DFT results

Formula & Symmetry & Case & experimental value & Method & Remark & Theoretical lowest direct bandgap [eV] \\
\hline
NaCuTaNbO6 & R3 & - & - & PBE0 & - & 2.770 \\
Ga4Al2P3As3 & P3m1 & - & - & GGA-PBEsol & - & 0.759 \\
Li16Ta2N8O & R-3 & - & - & PW91 & - & 3.527 \\
NaCsGeCl6 & F-43m & - & - & GGA-PBEsol & - & 1.462 \\
InGa3Al2N6 & Cm & (001) biaxial strain, ε = +2% & - & r²SCAN & - & 2.012 \\
4H-SiC & - & (0001) biaxial strain, ε = +0.75% & unstrained SiC (3C, F-43m): smallest direct gap = 6.0 eV (298 K) & LDA & - & 3.330 \\
Ge7Si5 & Cm & - & - & GFN1-xTB (tight binding) & doubtful: the gap is so narrow that the bands may be crossed or inverted & 0.125 \\
AlGa2Sb3 & Imm2 & at a pressure of 8 GPa & - & r²SCAN & - & 1.524 \\
cubic SrTiO3 & - & (001) biaxial strain, ε = -1.6% & unstrained SrTiO3 (cubic perovskite, Pm-3m): smallest direct gap = 3.75 eV & r²SCAN & - & 2.750 \\
AlIn3As4 & P-43m & at the lattice parameters of AlIn3P4 & - & RPBE & - & 0.829 \\
MgGeN2 & P3m1 & (0001) biaxial strain, ε = -0.8% & MgGeN2 (Pna21): band gap = 4.28 eV (film, optical transmittance) & PBE+D3 & - & 0.275 \\
ZrPtSSe3 & Pm & - & - & HSE06@PBE & - & 1.232 \\
In2TeSe & R3m & - & - & HSE & - & 0.672 \\
K2TaNbO6 & P4/mmm & [100]–[001] shear strain: +1.2% & - & GGA-PBEsol & - & 1.940 \\
BaSnHf2O6 & Pmm2 & - & - & PBE0@PBE & - & 4.936 \\
ferroelectric LiNbO3 & R3c & -3% uniaxial strain along [11-20] & unstrained LiNbO3 (R3c): smallest direct gap = 3.9 eV (single crystal, 298 K, direct transition) & PBE0@PBE & - & 6.073 \\